Measurements on CaZn2N2 (P-3m1) find a band gap of 1.9 eV (crystalline CaZn2N2, powder, 300 K, optical absorption).
Task: estimate the DD-r2SCANH with spin-orbit coupling result for CaZn2N2 (No. 164) (structure from r2SCAN relaxation).
Answer: theoretical smallest direct gap 2.08 eV

When CsIO3 (R3m) is measured, the band gap is 4.2 eV (powder).
Task: estimate the revPBE result for CsIO3 (No. 160).
Answer: theoretical smallest direct gap 3.60 eV